Task: estimate the r2SCAN+rVV10 result for AgUI6 (P-31m).
Answer: electron effective mass in the ab plane 4.1 m_0 and electron mass parallel to the c-axis 3.0 m_0

Task: estimate the DFT (r2SCAN) result for YZr₃ (Pmmn).
Answer: abs. cross section per particle volume (small sphere in water, 400–700 nm) 13 μm²/μm³ and abs. cross section per particle volume (small sphere in water, 700–1350 nm) 4.2 μm²/μm³

Q: What does DFT (r2SCAN) give for La₂AlSi₂ (P4/mbm)?
A: The La 5d partial density of states at the Fermi level per eV per La atom is 0.54, the La 4f partial density of states at the Fermi level per eV per La atom is 0.095, the Al 3p partial density of states at the Fermi level per eV per Al atom is 0.14 and the Si 3p partial density of states at the Fermi level per eV per Si atom is 0.20.

Task: estimate the r2SCAN+rVV10 result for Ca₄AsS₂Br (I4/mmm).
Answer: average QTAIM atomic volume of Ca 13.8 Å³, average QTAIM atomic volume of As 39.7 Å³, average QTAIM atomic volume of S 35.0 Å³ and average QTAIM atomic volume of Br 33.5 Å³

Task: estimate the DFT (r2SCAN) result for LaRh₂Ga₅ (Immm).
Answer: absorptive part of the interband relative permittivity at 0.5 eV 46, absorptive part of the interband relative permittivity at 0.75 eV 36, absorptive part of the interband relative permittivity at 1 eV 33, absorptive part of the interband relative permittivity at 1.25 eV 28, absorptive part of the interband relative permittivity at 1.5 eV 24 and absorptive part of the interband relative permittivity at 2 eV 18

Task: estimate the hybrid DFT (HSE06) result for FeNiIr2 (I4/mmm).
Answer: computed band-gap energy 0.00 eV

Q: What does r2SCAN+rVV10 give for RuBr₃ (ruthenium(III) bromide) (P6₃/mcm) (remark: metallic, and in good metals electrons carry most of the heat)?
A: The bulk-to-shear modulus ratio is 1.92, the longitudinal sound velocity v_L is 2.53 km s⁻¹, the speed of sound (transverse waves) is 1.40 km s⁻¹, the average sound velocity is 1.56 km s⁻¹, the Debye temp. is 157 K and the glass limit of κ_lat is 0.34 W/m·K.
In experiments on RuBr3 (BiI3-type honeycomb, R-3), the Debye temperature is 159 K (powder, calorimetric, relaxation calorimetry).

Q: What does DFT (r2SCAN) give for Ba₂TaNbO₆ (Fm3̄m)?
A: The D(E_F) with spin-orbit interaction is 0.28 per eV per atom.

Q: What does DFT (r2SCAN) give for CuRuO₃F (P1̄)?
A: The elastic tensor component C45 is -7.5 GPa, the elastic tensor component C46 is -5.6 GPa and the elastic tensor component C56 is -6.1 GPa.

Task: estimate the DFT (r2SCAN) result for AgAuP₄ (Cmmm).
Answer: hyperbolic bandwidth 0.00 eV and ⟨ε_2^inter⟩ (800–2500 nm) 18

Q: What does DFT (r2SCAN) give for ScMn₃Si₂ (P6/mmm)?
A: The absorptive part of the interband relative permittivity at 0.5 eV is 32, the absorptive part of the interband relative permittivity at 0.75 eV is 28, the absorptive part of the interband relative permittivity at 1 eV is 28, the absorptive part of the interband relative permittivity at 1.25 eV is 27, the absorptive part of the interband relative permittivity at 1.5 eV is 24 and the absorptive part of the interband relative permittivity at 2 eV is 22.

Q: What does r2SCAN+rVV10 give for Cs₃SrSn₂Cl₉ (P3̄m1)?
A: The in-plane (ab) hole effective mass is 0.50 m_0 and the hole effective mass along [001] is 0.56 m_0.

Q: What does DFT (r2SCAN) give for Zr8Pd3Cu (P4/mmm)?
A: The average QTAIM atomic volume of Zr is 17.9 Å³, the average QTAIM atomic volume of Pd is 23.3 Å³ and the average QTAIM atomic volume of Cu is 20.0 Å³.

Task: estimate the r2SCAN+rVV10 result for Co₅RhTe₁₂ (C2/m).
Answer: tellurium 5p occupation number per atom 4.1 and occupied Te 5p band center relative to the Fermi level -3.23 eV

Q: What does DFT (r2SCAN) give for ordered ZnIn₀.₅Ga₄.₅ (P6/mmm)?
A: The abs. cross section per particle volume (small sphere in water, 400–700 nm) is 4.3 μm²/μm³ and the abs. cross section per particle volume (small sphere in water, 700–1350 nm) is 1.2 μm²/μm³.

Task: estimate the DFT (r2SCAN) result for ZrMo₂Fe₉ (R3̄m).
Answer: electronic density of states at the Fermi level N(E_F) 0.55 per eV per atom

Q: What does DFT (r2SCAN) give for SrRuZn₃ (Pm3̄m)?
A: The Re ε_r at 633 nm wavelength is 2.0 and the absorptive part ε_2 of the complex permittivity for 633 nm light is 3.9.

Q: What does DFT (r2SCAN) give for NaAg₂YF₆ (C2/m)?
A: The b-axis hole mass m_h,b is 6.3 m_0, the hole mass m_h at 5 degrees from [101̄] is 13 m_0 and the hole effective mass m_h* at 24° from the (001) normal is 37 m_0.

Task: estimate the DFT (r2SCAN) result for SrCu₄Al₈ (I4/mmm).
Answer: elastic tensor component C11 195 GPa, elastic tensor component C12 55.1 GPa, elastic tensor component C13 48.3 GPa, elastic tensor component C33 208 GPa, elastic tensor component C44 71.3 GPa and elastic tensor component C66 71.8 GPa

Task: estimate the DFT (r2SCAN) result for Hf5ZnIn4 (P4/mmm).
Answer: indium 5p occupation number per atom 2.3 and occupied In 5p band center relative to the Fermi level -3.20 eV

Task: estimate the hybrid DFT (HSE06) result for Cs₂RbMnCl₆ (I4/mmm).
Answer: maximum magnitude of the atomic-sphere moment μ(Mn) 3.71 μB

Task: estimate the r2SCAN+rVV10 result for La₂YSe₃ (P3̄m1).
Answer: EFG tensor eigenvalue V_zz for La -1.13 ×10²¹ V/m², electric field gradient asymmetry η at the lanthanum nucleus 0.00, absolute value of eQV_zz/h at the lanthanum nucleus 5.65 MHz, highest-frequency La NQR line 1.21 MHz, EFG tensor eigenvalue V_zz for Y 0.48 ×10²¹ V/m² and electric field gradient asymmetry η at the yttrium nucleus 0.00

Task: estimate the DFT (r2SCAN) result for Hf₄MnRu₃ (Pmmm).
Answer: bulk modulus 199 GPa

Task: estimate the DFT (r2SCAN) result for FeB-type NdPt.
Answer: elastic tensor component C44 39.9 GPa, elastic tensor component C55 29.1 GPa and elastic tensor component C66 39.9 GPa